Calculated properties

| Crystal | Space group | Functional | Remark | Cell volume per atom [A^3/atom] | lab value |
|---|---|---|---|---|---|
| full-Heusler Ni2TiSn | - | AM05 | - | 13.7 | volume 14.11 Å³/atom (diffraction) |
| wolframite-type manganese(II) molybdate | P2/c | HSE | - | 11.4 | MnMoO4 (C2/m): volume 14.23 Å³/atom (diffraction) |
| full-Heusler Fe2VSn | - | GGA-PBE | - | 13.6 | volume 13.23 Å³/atom (diffraction) |
| α-calcium tetraborate | - | r²SCAN0 | - | 9.8 | - |
| C15 ScIr2 | Fd-3m | PET-OMat (a learned potential that was trained on PBE), at its own relaxed structure and not DFT's | - | 16.9 | volume 16.53 Å³/atom (diffraction) |
| xenotime erbium(III) phosphate | - | BEEF-vdW | - | 12.1 | volume 11.73 Å³/atom (diffraction) |
| bismuth orthotantalate (BiTaO4) | Pnna | HSE | - | 13.9 | volume 13.72 Å³/atom (diffraction) |
| calcite-type gallium orthoborate | - | B3LYP | - | 8.8 | volume 8.53 Å³/atom (100 K, diffraction) |
| NdPO4 | P21/c | GGA-PBEsol | - | 12.1 | volume 12.14 Å³/atom (diffraction) |
| long-period superstructure ε-Cu3Sn | - | rVV10 | - | 14.9 | volume 14.29 Å³/atom (293 K, diffraction) |
| spodumene (LiAlSi2O6) | - | LAK | - | 9.8 | volume 9.71 Å³/atom (293 K, diffraction) |
| HfAu | P4/nmm | RPBE | - | 20.1 | - |
| tetragonal Cr5Si3 | - | MACE-MPA-0 (a learned potential that was trained on PBE), at its own relaxed structure and not DFT's | - | 11.7 | volume 12.18 Å³/atom (diffraction) |
| NaCl-type strontium monosulfide | - | MS2 | - | 27.3 | volume 27.27 Å³/atom (diffraction) |
| NdScO3 | Pnma | optB86b-vdW | - | 12.9 | volume 12.91 Å³/atom (diffraction) |
| KEuSiS4 | P21 | GGA-PBEsol | - | 24.7 | volume 24.64 Å³/atom (170 K, diffraction) |
| arsenous iodide (AsI3) | R-3 | rev-vdW-DF2 | it relaxed far from the starting structure | 36.9 | volume 40.19 Å³/atom (diffraction) |
| pyrite-type SiAs2 | Pa-3 | LAK | - | 19.0 | volume 18.21 Å³/atom (diffraction) |
| iron diiodide (FeI2) | P-3m1 | RPBE | - | 42.6 | - |
| rutile chromium(IV) oxide | P42/mnm | HSE | - | 9.3 | volume 9.50 Å³/atom (diffraction) |
| alpha-Mg3Bi2 | P-3m1 | r²SCAN | - | 27.9 | - |
| rock-salt europium sulphide | - | GGA-PBE | - | 24.9 | volume 26.58 Å³/atom (diffraction) |
| RbBa2P5O15 | Pc | r²SCAN | - | 15.3 | volume 14.94 Å³/atom (173 K, diffraction) |
| europium(II) titanate (EuTiO3) | Pm-3m | rVV10 | - | 12.2 | volume 11.91 Å³/atom (diffraction) |